Q: What does DFT-PBEsol give for the (100) surface of Pt2Ni5 (C2/m) (11.9 Å film)?
A: The mean distance to the nearest neighbour is 2.456 Å, the distance between the film's outermost nuclei is 11.07 Å and the shortest distance between two atoms is 2.385 Å.

Q: What does DFT-HSE06 give for TaAg₄ (I4/m)?
A: The volume is 17.3 Å³/atom.

Q: What does DFT-HSE06 give for a (1 1 1)-oriented surface of Cs₂GeBr₆ (Fm-3m) (12.3 Å film)?
A: The electron affinity is 4.49 eV.

Task: estimate the DFT-r2SCAN result for a (11-20)-oriented surface of ordered Cs₁.₅Rb₀.₅KSb (P3m1) (15.4 Å film).
Answer: ionization energy 2.37 eV

Task: estimate the DFT-HSE06 result for Ti₄C₂SnPb (P2/m).
Answer: density of states within about 0.4 eV of the Fermi level 0.468 states/eV per atom, shear modulus (Hill average) 65.09 GPa, Young's modulus (Hill average) 168.6 GPa, highest zone-centre vibration of the computed cell 632.9 cm⁻¹, energy of mixing from Ti2CSn and Ti2CPb in the R-3m structure 3.858 meV/atom and Poisson's ratio (Hill average) 0.295

Task: estimate the DFT-r2SCAN result for a (0 0 1)-oriented surface of Fe₃Pt₂ (I4/mmm) (9.2 Å film).
Answer: work function 4.38 eV

Q: What does PBEsol+SOC give for the (110) surface of Ti2VSn (P4/mmm) (4.7 Å film)?
A: The density of states within about 0.2 eV of the Fermi level is 1.159 states/eV per atom, the largest spin moment on one atom is 1.325 μB and the largest orbital moment on one atom, in size is 0.013 μB.

Task: estimate the DFT-r2SCAN result for a (10-10)-oriented surface of NbCoP (P-62m) (15.6 Å film).
Answer: density of states within about 0.2 eV of the Fermi level 0.966 states/eV per atom

Q: What does DFT-PBEsol give for a (0 1 0)-oriented surface of Fe₄Co₃PtNi₂ (Amm2) (3.6 Å film)?
A: The mean distance to the nearest neighbour is 2.404 Å, the distance between the film's outermost nuclei is 2.309 Å and the shortest distance between two atoms is 2.340 Å.

Q: What does HISS give for Ti-site W (13-fold site) in ordered Zr₀.₅Ti₁.₅Ru (P4/mmm) (1 in 12)?
A: The density of states within about 0.4 eV of the Fermi level is 0.493 states/eV per atom.

Q: What does DFT-HSE06 give for a neutral Ge vacancy (site 2 of 4) in CoNi₇Ge₄ (Pm) (24-atom cell, from the pure elements) (remark: doubtful: it includes the strain energy of another functional's geometry)?
A: The defect formation energy is 2.69 eV.

Q: What does DFT-HSE06 give for a (0 1 0)-oriented surface of YTaN₂O (Pmc2₁) (10.9 Å film)?
A: The calculated smallest direct gap is 3.039 eV.
When bulk YTaN2O (alloy, Pnma) is measured, the band gap is 2.1 eV (diffuse reflectance).

Q: What does DFT-r2SCAN give for Al-site Hg in PdAl₂ (Fm-3m) (1 in 32) (remark: doubtful)?
A: The density of states within about 0.4 eV of the Fermi level is 0.337 states/eV per atom.

Task: estimate the optB86b-vdW result for a (1 1 0)-oriented surface of zinc-blende ZnPo (11.1 Å film).
Answer: ionization energy 4.84 eV

Q: What does PET-OMat-S (machine-learned potential) give for TiRh3Au5 (Imm2)?
A: The bulk modulus is 162 GPa.

Task: estimate the DFT-HSE06 result for Sn substituting for Ga (site 3 of 3) in LaGa3 (C2/m) (1 in 24) (remark: doubtful: it includes the strain energy of another functional's geometry).
Answer: substitution energy 0.73 eV